According to HSE06@PBE, Mo2Te3S [Cm] has a calculated minimum direct band gap of 1.356 eV.
At the DFT (PBE) level, a neutral O interstitial in α-GeTe [R3m] (32-atom cell) shows a largest atomic shift in the host crystal of 0.492 Å.
At the r²SCAN+rVV10 level, niobium diselenide (NbSe2) [P6_3/mmc, #194] shows an atomic volume of 21.9 A^3/atom. Experiment gives it a volume of 21.44 Å³/atom (diffraction).
At the revTPSS level, the potassium nitrate-III(11-20) surface (11.0 Å thick film) shows a valence band maximum below the vacuum level of 6.08 eV.
According to DFT (PBE), the SnSi3CGe3(0 1 0) surface [Cm, #8] (7.7 Å thick film) has a calculated band gap E_g of 0.00 eV.
At the HSE06 hybrid DFT level, Hf3ZrSi4Se2S2 [I4mm, #107] shows a calculated band gap E_g of 0.00 eV.
According to DFT (PBEsol), MgFe2O3 [I4/mmm, #139] has an a-axis length of 2.970 Å, a cell parameter along the c axis of 12.91 Å, a density ρ of 5.365 g/cc, an average distance from each atom to its closest neighbor of 2.093 Å and a shortest nearest-neighbor distance of 2.081 Å.
According to DFT (PBE), the ilmenite cadmium metastannate(11-20) surface (5.5 Å thick film) has a valence band maximum below the vacuum level of 6.66 eV.